Calculated properties

| Crystal | Symmetry | System | Theory | Remark | Theoretical Eg [eV] | experiment |
|---|---|---|---|---|---|---|
| Cd₃CS | Pmmm | in the unit cell of Cd₃CSe | RPBE | - | 0.00 | - |
| In2GaAlSb4 | Pmm2 | -3% uniaxial strain along [010] | GGA-PBEsol | - | 0.00 | - |
| MgO (magnesium oxide) | - | - | PBE0@PBE | - | 7.32 | band gap = 7.6 eV |
| YMo₄N₅ | P4/mmm | - | GGA-PBE | - | 0.00 | - |
| InGaN2 | P3m1 | on the lattice of InAlN2 | HSE06 hybrid DFT | - | 1.46 | In0.5Ga0.5N (alloy, wurtzite, P63mc): band gap = 1.75 eV (film, 295 K, optical absorption) |
| ilmenite-type potassium metaantimonate | - | shear strain of +4.5% between the [0001] and [112̄0] directions | HSE06+D3(BJ)-ATM | - | 4.20 | - |
| ordered Ga₀.₃₇₅Al₀.₆₂₅N | Cm | (001) biaxial strain, ε = -1% | HSE06@PBE | - | 4.68 | - |
| ordered GaP₀.₅As₀.₅ | C2 | - | HSE06 hybrid DFT | - | 1.76 | GaP0.5As0.5 (alloy, F-43m): band gap = 2.05 eV |
| O3-sodium cobalt oxide | - | uniaxial [11̄00] strain of +0.8% | HSE06 hybrid DFT | - | 4.02 | - |
| Be₃B₂O₆ | P4₂/mnm | - | HSE06@PBE | - | 9.58 | - |
| MgZn₅O₆ | P31m | (0001) biaxial strain, ε = -0.75% | HSE06@PBE | - | 2.86 | - |
| anatase-type tin dioxide | - | - | PBEsol+D3 | - | 1.36 | SnO2 (rutile, P42/mnm): band gap = 3.6 eV (direct, low temperature) |
| TaNbO₅ | Cm | (001) biaxial strain, ε = -2.25% | HSE06@PBE | - | 4.88 | - |
| GeSi5N8 | Pm | +6.75% shear strain between [010] and [001] | HSE06@PBE | - | 5.55 | - |
| ordered Sn₀.₅Ge₀.₁Si₀.₄ | Imm2 | (001)-plane biaxial strain: -3%, cell clamped out of plane | HSE06@PBE | - | 0.69 | - |
| K₃Cl₂Br | P3̄m1 | (0001) biaxial strain, ε = +1% | LDA (VWN) | - | 4.08 | - |
| RuIrNiSi₆ | I4mm | 4.5 GPa | LAK | - | 0.00 | - |
| Al₃PAs₂ | C222₁ | - | SCAN | - | 1.79 | - |
| ordered MgSn₀.₅Ge₀.₅O₃ | R3 | uniaxial ε_[112̄0] = +2%, ε⊥ = 0 | HSE06@PBE | - | 4.44 | - |
| ordered Ga₀.₅Al₀.₅N | P3m1 | (0001)-plane biaxial strain: +2%, cell clamped out of plane | HSE06@PBE | - | 3.63 | - |
| CdS (cadmium sulfide) | P6₃mc | in the unit cell of CdSe | r2SCAN meta-GGA | - | 1.30 | unstrained CdS (P63mc): band gap = 2.42 eV |
| ordered SnS₁.₇₅Se₀.₂₅ | R3m | uniaxial ε_[11̄00] = +1.5%, ε⊥ = 0 | PBE0@PBE | - | 2.44 | - |
| ordered Ge₀.₅Si₀.₅O₂ | P2 | uniaxial [001] strain of -1.5% | mBJ | - | 6.94 | - |
| ThRh2 | P63/mmc | at 6 GPa | r2SCAN+SOC | - | 0.00 | - |
| delafossite AuAlO₂ | R3̄m | 6 GPa | r2SCAN meta-GGA | doubtful: so small a gap may close between the k-points | 0.08 | - |
| ordered W₀.₇₅Mo₀.₂₅S₂ | P6̄m2 | (0001)-plane biaxial strain: +4.5%, cell clamped out of plane | GFN1-xTB (tight binding) | doubtful: the gap is so narrow that the bands may be crossed or inverted | 0.05 | W0.75Mo0.25S2 (alloy, P63/mmc): optical gap = 1.9 eV (1 layer, reflectance contrast at room temperature) |
| cubic strontium titanate | Pm3̄m | in the unit cell of BaTiO₃ | GW (G0W0 from PBE) | - | 2.99 | unstrained SrTiO3 (Pm-3m): band gap = 3.2 eV (powder, photoelectrochemical photocurrent spectrum) |
| PbSnSe₂ | R3̄m | - | PBEsol0 | - | 0.80 | - |
| ordered MoS₀.₅Se₀.₅Te | P3m1 | - | HSE06 hybrid DFT | - | 0.83 | - |
| PtNiGeSi | P21 | +3% biaxial strain in the (100) plane | GGA-PBEsol | - | 0.00 | - |
| BC₂N | P222₁ | uniaxial [001] strain of -1% | HSE06@PBE | - | 3.28 | unstrained BC2N (phase not stated): band gap = 2.0 eV |
| In₂GaAl₃N₆ | Cm | (001) biaxial strain, ε = -2.4% | PBE+D4 | - | 1.51 | - |